Calculated properties

According to PET-OMAD-S (machine-learned potential), Ag₆CuPd in Fmmm has an atomic volume of 16 Å^3/atom.
At the SevenNet-l3i5 (machine-learned potential) level, RbKAg2Cl6 in P-1 (remark: doubtful: it relaxed to a cell whose proportions differ from the given one's by over 8%) shows an atomic volume of 34 Å^3/atom.
At the PET-OMat-S+D3(BJ) (machine-learned potential) level, Zn₂Cd₃S₃Te₂ in I4̄m2 shows an atomic volume of 26 Å^3/atom.
According to PBEsol, Ge₃O₄ in Pbam has an atomic volume of 13 Å^3/atom.
At the PBEsol level, Au₃YCa₂ in Cmmm shows an atomic volume of 23 Å^3/atom.
At the GAM level, MgAsTe₂Br in C2/m shows an atomic volume of 35 Å^3/atom.
According to r2SCAN, W₂VCN₂ in P6̄m2 has an atomic volume of 10 Å^3/atom.
According to r2SCAN, Sc6Zn6SnSi2 in C2/m has an atomic volume of 18 Å^3/atom.
According to PET-OMAD-S (machine-learned potential), Hf₃Si in Pm3̄m has an atomic volume of 19 Å^3/atom.
According to HSE06, InMg₃Co in P4/mmm has an atomic volume of 22 Å^3/atom.
At the PBEsol level, TiMgLi₂O₄ in I4̄m2 shows an atomic volume of 9 Å^3/atom.
At the PET-MAD-S 1.6+D3(BJ) (machine-learned potential) level, InSe in C2/m shows an atomic volume of 29 Å^3/atom.
According to r2SCAN, Heusler TiCo2Al in Fm-3m has an atomic volume of 12 Å^3/atom.
According to PET-OMAD-S (machine-learned potential), In₂Pt₁₈TiHf₃ in I4mm has an atomic volume of 16 Å^3/atom.
According to PBEsol, RaLi₂GeSe₄ in I4̄2m has an atomic volume of 26 Å^3/atom.
At the HSE06 level, Y₂SeSTe in Imm2 shows an atomic volume of 31 Å^3/atom.
At the PET-OMat-S (machine-learned potential) level, WHf₂Si₂ in P4/mbm shows an atomic volume of 17 Å^3/atom.
According to PET-MAD-S 1.6 (machine-learned potential), ordered In₀.₇₅Ga₀.₂₅N in R3̄m has an atomic volume of 12 Å^3/atom.
At the r2SCAN+D3(BJ)-ATM level, PdSe6I2 in P-1 shows an atomic volume of 29 Å^3/atom.
According to MACE-MPA-0 (machine-learned potential), Zn₂La₄O in I4/mmm has an atomic volume of 27 Å^3/atom.
According to r2SCAN, IrLu₆O₁₂ in R3̄ has an atomic volume of 13 Å^3/atom.
According to PET-MAD-S 1.6 (machine-learned potential), InAgAs2 in P-1 (remark: doubtful: it relaxed to a cell whose proportions differ from the given one's by over 8%) has an atomic volume of 23 Å^3/atom.
According to Stillinger-Weber (force field), Hg₄CdSSe₄ in Imm2 has an atomic volume of 27 Å^3/atom.
At the HSE06 level, TiHf₂Si₂ in C2/m shows an atomic volume of 17 Å^3/atom.
At the r2SCAN level, Ti2TaFe in I4/mmm shows an atomic volume of 16 Å^3/atom.
At the PET-OMat-S (machine-learned potential) level, Zn₂Rh₃Sr in P6/mmm shows an atomic volume of 18 Å^3/atom.
At the HSE06 level, cadmium diarsenide in Pna2₁ shows an atomic volume of 28 Å^3/atom.
At the PBEsol level, Sc₂Ba₃O₆ in I4/mmm shows an atomic volume of 16 Å^3/atom.
According to PBEsol, RhLuNaSb in Imm2 has an atomic volume of 19 Å^3/atom.
According to r2SCAN, LuCo2Ge2 in I4/mmm has an atomic volume of 15 Å^3/atom.
When Na2O (Fm-3m) is measured, the volume is 14.25 Å³/atom (diffraction). At the PBEsol level, Na2O in P42/mnm shows an atomic volume of 17 Å^3/atom.
At the r2SCAN level, VWO₄ in Pbcn (remark: not the ground state) shows an atomic volume of 11 Å^3/atom.